First-principles data

TlYGeBr6 (P312) by SevenNet-l3i5 (machine-learned potential) => formation energy per atom -1.34 eV atom⁻¹
AuCaGe (P-6m2) by r2SCAN => lowest optical phonon frequency at Γ (imaginary shown as negative) 98.64 cm⁻¹
PdAu3 (P63/mmc) by r2SCAN => formation energy per atom -0.08 eV atom⁻¹ [experimental value: PdAu3 (alloy, Fm-3m): formation enthalpy -32 kJ/mol (298 K, direct reaction calorimetry)]
MgK2C2O6 (R-3m) by DD-RSH-CAM => calculated bandgap energy 9.39 eV